{"formula": "Dy5Pb3N (dysprosium lead nitride)", "sg": "P6_3/mcm, hexagonal", "xc": "r²SCAN+rVV10", "V/N [Å³ per atom]": 25}
{"formula": "La2WO6 (lanthanum tungsten oxide)", "sg": "I-42m, tetragonal", "xc": "r2SCAN", "V/N [Å³ per atom]": 17, "experiment": "La2WO6 (Pmn21): volume 15.04 Å³/atom (298 K, diffraction)"}
{"formula": "Ba2AlSbS5", "sg": "Pnma", "xc": "GLLB-SC", "theoretical ΔE_g (smallest vertical gap minus band gap, GLLB-SC) [eV]": 0.15}
{"formula": "CuFe2V3O12 (copper iron vanadium oxide)", "sg": "P-1, triclinic", "xc": "r²SCAN+U", "compression modulus [GPa]": 102}